Calculated properties

1. GeSi2 (I-4m2), -0.5% biaxial strain in the (001) plane: MACE-MPA-0 (machine-learned potential) frequency of the lowest Γ-point optical mode (negative values denote imaginary frequencies) 105.5 1/cm
2. MgGeN2 (P3m1), -1% biaxial strain in the (0001) plane: PBE+D3(BJ) calculated band gap 0.3 eV [lab value: MgGeN2 (Pna21): band gap = 4.28 eV (film, optical transmittance)]
3. Pb2ZrSnO6 (Cm): r²SCAN hole effective mass (harmonic mean over directions) 0.697 m_0
4. gallium(II) sulfide, isolated sheet: PBE+D3 calculated lowest direct band-gap energy E_dir 2.551 eV